First-principles data

fluorite-type SrCl2 (Fm-3m, #225), neutral V_{Cl} defect, 24-atom cell / PBE+D3(BJ) / total magnetic moment per cell 1 Bohr magnetons / largest local spin magnetic moment μ_spin 0.028 Bohr magnetons
tetragonal Zn3P2S8 (P-4n2, #118), Li_{Zn} defect (site 2 of 2), 1 in 6 / DFT-PBE / energy of substitution 0.05 eV
fluorite-type AuIn2, Ag_{Au} defect, 1 in 8 / DFT-PBE / a 6.688 Å / ⟨d⟩ from the doped site to its 8 NNs 2.903 Å / ΔV/V (per-atom volumes) 0.156 %
Ti3SnO8 (Immm) / DFT-r2SCAN / a 6.032 Å / cell parameter along the b axis 6.564 Å / c 6.568 Å
trigonal SnSi5 (P3m1, #156), (11-20)-oriented surface, 4.0 Å film, hydrogen-capped / PET-OMat-S (machine-learned potential) / excess energy per unit surface area vs. the bulk and free H2 molecules 0.053 J m⁻²
Fe2PtNi9 (P4/mmm) / EAM (force field) / VRH shear modulus G 70.74 GPa / Young's modulus (Voigt–Reuss–Hill average) 187.2 GPa / elastic constant C11 228.1 GPa / elastic constant C12 150.4 GPa / elastic constant C13 154.3 GPa / elastic constant C33 211.7 GPa
Y2Sc2In2GaN7 (Imm2) / DFT-PBEsol / orientationally averaged effective hole mass (harmonic average) 0.478 mₑ / maximum phonon frequency at Γ (simulation cell) 619.4 cm-1
matlockite-type SrFCl (P4/nmm, #129), Br_{Cl} defect, 1 in 8 / HSE06@PBE / theoretical largest E_g near the Fermi energy 7.147 eV / theoretical HOMO-LUMO gap 7.147 eV
triclinic HfSiC2 (P1, #1), P_{C} defect (site 6 of 8), 1 in 16 / DFT (LDA) (remark: doubtful: it includes the strain energy of another functional's geometry) / energy of substitution -0.19 eV
trigonal CoNiCu (P3m1, #156), (11-20)-oriented surface, 4.9 Å film / DFT-PBEsol / ⟨d_NN⟩ 2.366 Å / height difference between the highest and lowest nuclei in the film 3.665 Å / minimum nearest-neighbour distance 2.335 Å
rutile MgF2 (P42/mnm), (001) surface, 7.7 Å film / revTPSS / E_vac − E_CBM 1.57 eV
HfCl4 (P2/c) / DFT (LDA) / mean atomic volume 24.6 Å^3/atom; vs experiment: volume = 27.35 Å³/atom (diffraction)